DFT results

r²SCAN+D3(BJ)-ATM gives AgCuHgSiS₄ (I4̄) a volume of 20.4 Å³ per atom. r²SCAN predicts that intermetallic RhSn₄ (P4/nbm) has a volume of 23.3 Å³ per atom. r²SCAN predicts that Cs₂Zn₂STe₂ (C2/m) has a volume of 34.3 Å³ per atom. PET-OMat-S (machine-learned potential) gives intermetallic MnNi₂Zn (I4/mmm) a volume of 12.0 Å³ per atom. GGA-PBEsol predicts that chromium silver zinc selenide (Cr₄AgZnSe₈) (F4̄3m) has a volume of 20.4 Å³ per atom. PET-OMat-S (machine-learned potential) predicts that ordered Ta₀.₅Nb₀.₅As₂ (P1) has a volume of 18.5 Å³ per atom. WC predicts that intermetallic BaSrMg₅Ag₅ (Pmmm) has a volume of 23.6 Å³ per atom. As measured, TiB (Pnma) has a volume of 10.67 Å³/atom (diffraction). MACE-MPA-0 (machine-learned potential) gives TiB (Cmcm) a volume of 10.5 Å³ per atom.